- monoclinic InAlCu4S6 [Cm, No. 8], -1% axial strain in the [001] direction: DFT-r2SCAN lattice parameter a 6.513 angstrom, b 11.41 angstrom, lattice parameter c 6.460 angstrom, theoretical density 4.310 g/cm3, average distance from each atom to its closest neighbor 2.275 angstrom, shortest bond length from Cu to its first coordination sphere 2.245 angstrom
- CaGeO3 wollastonite [P-1]: DFT-r2SCAN lattice parameter a 7.320 angstrom, b 7.558 angstrom, lattice parameter c 8.151 angstrom, theoretical density 3.664 g/cm3, average distance from each atom to its closest neighbor 1.854 angstrom, shortest bond length from Ge to its first coordination sphere 1.710 angstrom; vs measured: a = 7.269, b = 7.526, c = 8.094 Å (single crystal, single-crystal X-ray diffraction, on the paper's own axes), density = 3.75 g/cm³ (wollastonite type)